Simulation summary

formula & symmetry & case & theory & remark & result & experiment \\
\hline
ordered CdS₀.₅Se₀.₅ & P4/mmm & (110)-oriented surface, d_slab = 8.3 Å & revPBE & doubtful: it includes the strain energy of another functional's geometry & surface energy 0.08 J/m² & - \\
Co3NiGeSi3 & Pm & - & DFT-PBEsol & - & calculated band gap 0.00 eV & - \\
Fe₃Si (triiron silicide) & Pm3̄m & (111)-oriented surface, d_slab = 6.2 Å & DFT-PBE & - & largest spin moment on one atom 2.233 μB & - \\
ordered W₀.₅Mo₀.₅S₂ & C2/m & 2D form, 1L nanosheet & LAK & - & calculated band gap 1.96 eV & W0.5Mo0.5S2 (alloy, P63/mmc): band gap 2.2 eV (1 layer, 300 K, scanning tunnelling spectroscopy) \\